Cu3Ge4As7 [C2] was studied in PBEsol, Reuss's bound at 300 K, where its Reuss bulk modulus at 300 K by PBEsol equals 72.6 GPa. LiSi₈ [P6̄m2] was studied in r²SCAN, where its magnetic moment equals 0.00 μB/atom. In experiments on Ti2AlN (P63/mmc), the density is 4.31 g/cm³ (hexagonal H phase, 298 K, calculated from lattice parameters). Ti2AlN [P63/mmc] was studied in r²SCAN, where its density equals 4.35 g/cm³, its energy above competing phases equals -41 meV/atom, its cohesive energy equals 5.72 eV/atom and its states at Fermi level equals 0.47 per eV per atom. Experimentally, Al2O3 (corundum, R-3c) has a highest zone-centre phonon of 751 cm⁻¹ (ceramic, Raman backscattering). Al₂O₃ [Cmc2₁] was studied in r²SCAN (remark: without LO-TO splitting), where its highest zone-center phonon equals 921 cm-1. Within GGA-PBEsol, V₂C [P3̄m1] is found to have a ratio of the highest to the lowest resistivity by direction of 1.12, a phonon-limited resistivity at 300 K along the best direction of 27.76 μΩ cm and a resistivity at 300 K of a square wire 8 nm wide of 54.0 μΩ cm. Within r²SCAN, LiSrBrCl₂ [P6₃/mmc] is found to have a volume of 27.7 Å³/atom. 2H-LiTaS₂ was studied in r²SCAN, where its density equals 6.67 g/cm³, its energy above competing phases equals -48 meV/atom and its cohesive energy equals 5.31 eV/atom. Rh₃Pt₄Cu₂ [P3̄m1] (wavelength: 633, thickness: 10) was studied in GGA-PBEsol, where its chroma C* equals 2, its share of sunlight that a flat surface absorbs equals 20 %, its transmittance of daylight through a film 10 nm thick equals 16 %, its width of the hyperbolic range of photon energy equals 0.00 eV, its contrast of the reflectance between polarisations at 633 nm equals 6 points and its mean absorption of a small sphere in water from 400 to 700 nm equals 10.0 μm² per μm³. Within r²SCAN, Sr2PbMoO6 [R3] is found to have a formation energy of -2.45 eV/atom. KZnP [P6₃/mmc] (temperature: 300) was studied in Boltzmann equation in r2SCAN, where its mean lattice thermal conductivity at 300 K by the Boltzmann equation in r2SCAN equals 6.34 W/(m K). Mg2Cu [Fddd] was studied in r2SCAN+rVV10, where its magnetic moment equals 0.00 μB/atom. Within a thermal average over PBEsol's bands (fitted to HSE06's), K2LiP [Cmcm] is found to have an electrons' conductivity mass of 0.24 mₑ. Within HSE, CsNa2Cu3As2 [R-3m] is found to have a calculated band gap of 1.04 eV. NaNiAl₂ [Cmcm] (no spin) was studied in r²SCAN, where its formation energy equals -0.18 eV/atom. Within PBEsol, at 300 K with vibrations, CaPt₄Ge₁₂ [Im3̄] is found to have a volume at 300 K with vibrations by PBEsol of 19.04 Å³ per atom. SrCuGe [P6₃/mmc] was studied in r2SCAN+rVV10, where its volume equals 23.0 Å³/atom. Within r2SCAN+D4, CdCl2-type CdBr₂ [R3̄m] is found to have a lowest optical vibration at Γ of 79 cm⁻¹, a highest vibration at Γ, with the longitudinal shift of 181 cm⁻¹ and a least principal static permittivity of 4.14. Within r2SCAN+rVV10, Sr₄PbSn [P2₁/m] is found to have a magnetic moment of 0.00 μB/atom. LiW2N4H3 [R3m] was studied in vdW-DF3-opt2, where its density equals 8.23 g/cm³ and its energy above competing phases equals 26 meV/atom. SrNiZnSi [Cmcm] was studied in r2SCAN, from the optical spectrum, where its plasma energy of the free electrons equals 4.94 eV. Pb₂GaF₇ [Fm3̄m] was studied in r²SCAN, where its calculated band gap equals 0.37 eV. Experimentally, KH (Fm-3m) has a volume of 23.15 Å³/atom (diffraction). NaCl-type KH was studied in r2SCAN+rVV10, where its volume equals 22.2 Å³/atom. Y₃CI₄ [C2/m] was studied in r2SCAN+rVV10, where its magnetic moment equals 0.00 μB/atom. CsAuS [Cmcm] was studied in r2SCAN, of the electrons alone, at long wavelengths, where its birefringence equals 0.461.